DFT results

* FeCo6 [R-3]: revTPSS mass density 9.17 g/cm^3, density of states at the Fermi level 0.89 per eV per atom
* Pt3Ta [Pmmn]: r2SCAN meta-GGA average volume per atom 15.6 Å^3/atom [measured: volume 15.39 Å³/atom (diffraction)]
* CCaO3 [P321]: r2SCAN meta-GGA mass density 2.70 g/cm^3, energy above the convex hull of competing phases 8 meV per atom, energy of cohesion 6.07 eV per atom [measured: CCaO3 (R-3c): cohesive energy 2849.3 kJ/mol, or 5.9062 eV per atom (298 K, enthalpy of atomisation at 298.15 K); CCaO3 (calcite, R-3c): density 2.71 g/cm³ (298 K)]
* As3PSn2Zn2 [C2]: r2SCAN meta-GGA average volume per atom 24.6 Å^3/atom
* ordered CdTe0.5Se0.5 [R3m]: r2SCAN+rVV10 formation energy from the elements -0.60 eV per atom
* C24FMo24V24 [P31m], no spin: r2SCAN meta-GGA average volume per atom 11.6 Å^3/atom
* Ho5Tl4 [P63/mcm], neutral Tl vacancy: DFT (PBEsol) (remark: 4f moments left out) ΔM_tot per vacancy 0.00 μ_B
* Pr4Sn15Sr [P4/mmm], N interstitial: r2SCAN meta-GGA (remark: sensitive to the k-mesh) binding energy of a single interstitial N atom -0.69 eV
* Ag3Sb [Pmmn], (1 0 0) face: r2SCAN meta-GGA electron work function 4.35 eV
* Ge2Ni3Sc [P63/mmc], (10-14) face, no spin: r2SCAN meta-GGA γ_surf 1.52 J m-2
* As2Ge2Te5 [P-3m1]: r2SCAN meta-GGA electronic contribution to the dielectric constant from r2SCAN 68.16
* MgHgSe2 [I-42d]: DD-r2SCANH with spin-orbit coupling calculated band gap 1.94 eV
* CaCu6O8 [Fm-3m]: HSE06 hybrid DFT (remark: the magnetic order is undecided) net spin moment 0.13 μB per atom
* double perovskite CuO6Sr2Te: r2SCAN+rVV10, without spin-orbit coupling, averaged at 300 K, over all directions ⟨mh*⟩ 1.64 m_0
* H6KRuY [F-43m]: HSE06 hybrid DFT calculated direct gap Eg^dir 3.74 eV
* Y3Fe5Al19 [Cmcm]: r2SCAN meta-GGA shear modulus 54 GPa, elastic modulus 137 GPa
* ordered Bi2Te1.5S1.5 [R-3m]: r2SCAN with spin-orbit coupling E_inv (r2SCAN, negative for inverted bands) 0.06 eV
* Sr4BiZrV6O22 [P1]: r2SCAN meta-GGA (remark: the magnetic order is undecided) largest site-resolved magnetic moment 0.61 μ_B, saturation magnetisation μ_0M_s 0.02 T, energy change from FM to the most stable non-FM ordering 0.0 meV per magnetic atom
* CuSb2Y [P4/nmm]: r2SCAN meta-GGA formation energy from the elements -0.70 eV per atom
* Pd2Si3 [P63/mmc]: r2SCAN meta-GGA mass density 6.27 g/cm^3, energy above the convex hull of competing phases 143 meV per atom, energy of cohesion 4.71 eV per atom, density of states at the Fermi level 0.24 per eV per atom
* Mg3Pt12Ta [P4/mmm]: r2SCAN meta-GGA formation energy from the elements -0.70 eV per atom
* AgAlSc4Si4 [P4/m], (1 2 1) face: r2SCAN meta-GGA electron work function 4.09 eV
* In3Pd12Ta [Cmmm], (1 1 0) face: r2SCAN meta-GGA electron work function 4.34 eV
* InAs2Se6 [C2/c]: r2SCAN meta-GGA formation energy from the elements -0.18 eV per atom